compound; space group; case; experiment; theory; remark; result
BaAg2InSe4; I-42m; (100) surface, 3.6 Å film; -; r2SCAN; -; mean density of states in a window of roughly ±0.2 eV centred on EF 1.288 states/eV per atom
SrRuP2O8; No. 12; -; -; r2SCAN; -; "calculated maximum bandgap in the neighbourhood of the Fermi energy 1.258 eV; calculated E_LUMO − E_HOMO 0.419 eV"
Mg3Pt12Bi; No. 123; neutral Pt-site vacancy (site 1 of 5), 32-atom cell; -; r2SCAN; -; "mean outward displacement of first-shell atoms from the defect site -0.022 Å; max. displacement of host atoms 0.082 Å"
Ca2PtPdSn4; No. 38; Ag substitutional on Pd, 1 in 4; -; HSE06; -; mean density of states in a window of roughly ±0.4 eV centred on EF 0.278 states/eV per atom
Ca9Ag18CdGa17; No. 107; -; -; OFR2; -; mean density of states in a window of roughly ±0.4 eV centred on EF 0.482 states/eV per atom
Rb2NaRhBr6; No. 164; -; -; PBEsol; -; formation enthalpy -1.3 eV per atom
V2Se3; No. 12; neutral Se-site vacancy (site 1 of 3), 30-atom cell, V-rich; -; PET-OMat-S (machine-learned potential); doubtful: it includes the strain energy of another functional's geometry; formation energy E_f 2.0 eV
Co3Pd2; No. 156; -; -; PBEsol+SOC; -; "mean density of states in a window of roughly ±0.4 eV centred on EF 1.058 states/eV per atom; largest atomic spin magnetic moment 1.932 Bohr magnetons; largest single-atom μ_orb (magnitude) 0.101 Bohr magnetons"
Sr3Al2Sn2; No. 71; -; volume 31.21 Å³/atom (diffraction); PET-OMat-S (machine-learned potential); -; volume 32 Å³ per atom
stannite-type Cu2ZnSnS4; -; W substitutional on Sn, 1 in 5; -; GW (G0W0@r2SCAN); doubtful; "calculated maximum bandgap in the neighbourhood of the Fermi energy 0.314 eV; calculated E_LUMO − E_HOMO 0.314 eV"
MgZrPtAg; No. 216; (110)-oriented surface, 9.3 Å film; -; PBEsol; -; WF 4.0 eV
La4GeAsS2; No. 10; neutral As-site vacancy, 32-atom cell; -; LDA; -; mean density of states in a window of roughly ±0.4 eV centred on EF 0.397 states/eV per atom
Zr5TaGe4; No. 83; -; -; vdW-DF-C09; -; mean density of states in a window of roughly ±0.4 eV centred on EF 0.636 states/eV per atom
Ni5Si3; No. 193; Al substitutional on Ni (8-fold site), 1 in 20; -; r2SCAN+rVV10; -; energy of substitution 1.5 eV
AuInSb; No. 216; neutral Sb on the Au site, 48-atom cell; -; r2SCAN+D3(BJ)-ATM+SOC; -; mean density of states in a window of roughly ±0.4 eV centred on EF 0.454 states/eV per atom
Si11C; P-4m2; -; -; LDA; -; mean density of states in a window of roughly ±0.4 eV centred on EF 0.060 states/eV per atom
ZnTe; Pmmn; (010) surface, 6.6 Å film; ZnTe (F-43m): ionisation energy 5.79 eV; HSE06; -; E_vac − E_VBM 5.8 eV
HfZr2TaSe8; P2/m; -; -; vdW-DF3-opt2; -; mean density of states in a window of roughly ±0.4 eV centred on EF 0.313 states/eV per atom
CsSrBi; No. 129; (101)-oriented surface, 9.6 Å film; -; HSE06; -; calculated electronic band gap 1.2 eV
TaRh2; No. 65; (010)-oriented surface, 6.0 Å film; -; rev-vdW-DF2; -; calculated electronic band gap 0.0 eV
CsBi2F7; Cmmm; (100) surface, 7.3 Å film; -; r2SCAN; -; E_vac − E_CBM 2.5 eV
VTaCSe2; P3m1; sheet, 1 layer; -; HSE06+D3(BJ); -; calculated electronic band gap 0.0 eV
V2TaNb2C5; No. 12; neutral C-site vacancy (next to 2 Nb and 4 V), 30-atom cell; -; PBEsol; -; mean density of states in a window of roughly ±0.4 eV centred on EF 0.470 states/eV per atom
CdTe; Pbca; (010) surface, 18.4 Å film; CdTe (phase not stated): ionisation energy 5.78 eV (photothreshold); HSE06; -; E_vac − E_VBM 5.8 eV
Ca4Bi6O13; No. 6; Na substitutional on Ca, 1 in 8; undoped Ca4Bi6O13 (Amm2): band gap 2.82 eV (powder, diffuse reflectance); HSE06; -; "calculated maximum bandgap in the neighbourhood of the Fermi energy 1.755 eV; calculated E_LUMO − E_HOMO 1.236 eV; total magnetization of the cell 1 Bohr magnetons; largest atomic spin magnetic moment 0.254 Bohr magnetons"
MoInF6; No. 148; -; -; PBEsol+DMFT; -; "largest long-lived d-shell local moment in the paramagnetic state 2.882 Bohr magnetons; largest instantaneous d-shell magnetic moment 2.973 Bohr magnetons"
Sr3NiPbO6; No. 167; F substitutional on O, 1 in 24; -; PBEsol; -; "total magnetization of the cell 8.924 Bohr magnetons; largest atomic spin magnetic moment 1.539 Bohr magnetons"
SrCuNiP2; No. 119; Zn substitutional on Ni, 1 in 5; -; mBEEF; doubtful: it includes the strain energy of another functional's geometry; energy of substitution 0.7 eV
CaPt2Zn; C2/m; neutral H interstitial, 36-atom cell, from the pure elements; -; PBEsol; doubtful: it relaxed to a cell whose proportions differ from the given one's by over 8%; formation energy E_f 0.0 eV
Hf4Zr4CN7; No. 8; neutral Zr-site vacancy (site 2 of 4), 48-atom cell; -; r2SCAN; -; "mean outward displacement of first-shell atoms from the defect site 0.073 Å; max. displacement of host atoms 0.111 Å"
LaZn2GaGe; Imm2; (010) surface, 8.6 Å film; -; HSE06; -; WF 3.9 eV
RbSn2Br5; Fmmm; Na substituting for Rb, 1 in 4; -; PET-OMat-S (machine-learned potential); -; energy of substitution 0.9 eV